Calculated properties

Compound	Symmetry	System	Method	Remark	Highest zone-center phonon [cm-1]	lab value
Zr<sub>2</sub>Au<sub>4</sub>Cd<sub>3</sub>	C2/m, #12	-	PET-MAD-S 1.6 (machine-learned potential)	without LO-TO splitting	159	-
Mo<sub>3</sub>Mn<sub>2</sub>	P4/mmm, #123	-	SevenNet-l3i5 (machine-learned potential)	without LO-TO splitting	232	-
Nb<sub>4</sub>MoGa	P4/mcc, #124	-	HSE06	without LO-TO splitting	291	-
MgZnS2	P-4m2	+0.75% biaxial strain in the (001) plane	SevenNet-l3i5 (machine-learned potential)	without LO-TO splitting	338	-
CdHgZn2S4	Pm	-	SevenNet-l3i5+D3(BJ) (machine-learned potential)	without LO-TO splitting	312	-
C<sub>4</sub>H<sub>16</sub>Cl<sub>4</sub>FeN<sub>2</sub>	P2<sub>1</sub>/c, #14	0.5 GPa	SevenNet-l3i5+D3(BJ) (machine-learned potential)	without LO-TO splitting	3199	-
HfSiC<sub>2</sub>	P-4m2, #115	-	HSE06	without LO-TO splitting	778	-
FeRhCu<sub>2</sub>	P4/mmm, #123	-	PBEsol	without LO-TO splitting	256	-
BaAgCuPb<sub>2</sub>	P4/nmm, #129	-	PET-MAD-S 1.6 (machine-learned potential)	without LO-TO splitting	152	-
ordered AgIn<sub>0.5</sub>Ga<sub>0.5</sub>Se<sub>2</sub>	P-3m1, #164	-	SevenNet-0 (machine-learned potential)	without LO-TO splitting	251	-
Pt<sub>2</sub>Ga	P6<sub>3</sub>/mmc, #194	-	HSE06	without LO-TO splitting	224	-
La4NbZrO10	Amm2	-	MACE-MPA-0 (machine-learned potential)	without LO-TO splitting	596	-
WNbV<sub>2</sub>C<sub>3</sub>	R3m, #160	-	MACE-MPA-0 (machine-learned potential)	without LO-TO splitting	590	-
Na<sub>2</sub>SrCdSb<sub>2</sub>	P-4m2, #115	-	PBEsol	without LO-TO splitting	171	-
Pd4Te3SeBr8	Cm	-	MACE-MPA-0+D3(BJ) (machine-learned potential)	without LO-TO splitting	212	-
TaPdCuIn	F-43m	-	PBEsol	without LO-TO splitting	172	-
BaCo3Ni2	P6/mmm	-	PET-OMat-S (machine-learned potential)	without LO-TO splitting	227	-
beta-InSe	P63/mmc	-1% biaxial strain in the (0001) plane	r²SCAN+D3(BJ)	without LO-TO splitting	233	unstrained InSe (P63/mmc): highest zone-centre phonon 227 cm⁻¹ (micro-Raman at room temperature)
AgC<sub>5</sub>N<sub>6</sub>H<sub>3</sub>	P2<sub>1</sub>/c, #14	+2.4% axial strain in the [001] direction	PBEsol	without LO-TO splitting	3067	-
HfAuGa	P-62m, #189	-	MACE-MPA-0 (machine-learned potential)	without LO-TO splitting	179	-
Cd<sub>2</sub>PtO<sub>4</sub>	Cmmm, #65	-	PBEsol	without LO-TO splitting	556	-
Mo6Al7	R-3m	-	PET-OMat-S (machine-learned potential)	without LO-TO splitting	569	-
C<sub>8</sub>H<sub>2</sub>F<sub>4</sub>O<sub>4</sub>	C2/m, #12	-	SevenNet-0+D3(BJ) (machine-learned potential)	doubtful: it relaxed to a cell whose proportions differ from the given one's by over 8%; without LO-TO splitting	2431	-
RuPtNiAl	F-43m	-	MACE-MPA-0 (machine-learned potential)	without LO-TO splitting	241	-